crystal; space group; functional; remark; highest zone-center phonon [cm⁻¹]; measured
β-Si₃N₄; -; DFT-r2SCAN; without LO-TO splitting; 1068; highest zone-centre phonon 1045 cm⁻¹ (beta, ceramic, 300 K, micro-Raman)
Ra2YPaO6; Fm-3m; DFT-r2SCAN; without LO-TO splitting; 758; -